{"formula": "CaO3Pt", "sg": "P63/mmc", "xc": "DFT-HSE06", "calculated smallest direct gap [eV]": 3.635}
{"formula": "CaNi2O4Sb2Se2", "sg": "I4/mmm", "case": "-1.2% strain applied along the [110] axis", "xc": "PBEsol+DMFT", "largest lasting moment of a d shell in the paramagnet [μB]": 0.130, "largest instantaneous moment of a d shell [μB]": 1.022, "mass enhancement of the quasiparticles": 1.373}
{"formula": "Ag7Ge", "sg": "Fm-3m", "case": "+0.5% equibiaxial strain in (001)", "xc": "DFT-PBEsol", "volume [Å³ per atom]": 16.7}
{"formula": "HfNb2NiSi4", "sg": "Pm", "xc": "DFT-r2SCAN", "density [g/cm³]": 7.379, "mean distance to the nearest neighbour [Å]": 2.423, "lattice constant a [Å]": 5.006, "lattice constant b [Å]": 3.706, "lattice constant c [Å]": 6.594, "β of the conventional cell [°]": 100.0}
{"formula": "NbRh8", "sg": "I4/mmm", "xc": "DFT (LDA)", "density of states within about 0.2 eV of the Fermi level [states/eV per atom]": 1.155}
{"formula": "Nb3O10V", "sg": "P1", "xc": "DFT-PBEsol", "calculated smallest direct gap [eV]": 2.131}
{"formula": "Se4V5", "sg": "I4/m", "xc": "DFT-PBEsol", "volume [Å³ per atom]": 15.4}
{"formula": "C15 Co2Y", "case": "+1.6% equibiaxial strain in (111)", "observed": "unstrained Co2Y (Fd-3m): volume = 15.65 Å³/atom (diffraction)", "xc": "DFT-PBEsol", "volume [Å³ per atom]": 14.8}
{"formula": "Al4V2Y", "sg": "I4/mmm", "xc": "SOGGA", "formation energy [eV per atom]": -0.34}
{"formula": "ReCu2Zn", "sg": "P4/mmm", "xc": "DFT-HSE06", "remark": "doubtful: it includes the strain energy of another functional's geometry", "formation energy [eV per atom]": 0.16}
{"formula": "Ca3Ni4Sr", "sg": "P3m1", "xc": "DFT-r2SCAN", "transverse speed of sound in a polycrystal [km/s]": 2.004, "elastic Debye temperature [K]": 226.0}
{"formula": "CCo2", "sg": "Pnnm", "case": "-0.75% strain applied along the [100] axis", "observed": "CCo2 (Pnnm): a = 4.447, b = 4.371, c = 2.897 Å (X-ray powder diffraction, on the paper's own axes); unstrained CCo2 (Pnnm): density = 7.76 g/cm³", "xc": "DFT-r2SCAN", "lattice constant a [Å]": 4.290, "lattice constant b [Å]": 4.341, "lattice constant c [Å]": 2.865, "density [g/cm³]": 8.082, "mean distance to the nearest neighbour [Å]": 1.882, "shortest distance from Co to its first shell of neighbours [Å]": 1.882}